Q: What does HSE03 give for tetragonal MgO₂Zn (P4/mmm, No. 123)?
A: The calculated bandgap energy is 3.2 eV.
Experimentally, MgO2Zn (alloy, P63mc) has a band gap of 4.5 eV (film).

Q: What does DFT-PBE give for a thin (110)-oriented layer of AlCuIn (thickness of about 9 Å, with substitution of the outermost In by Ga)?
A: The average nearest-neighbour interatomic distance is 2.521 Å, the separation of the outermost nuclei along the surface normal is 6.274 Å and the nearest-neighbor distance between a substituted site and the rest of the film is 2.465 Å.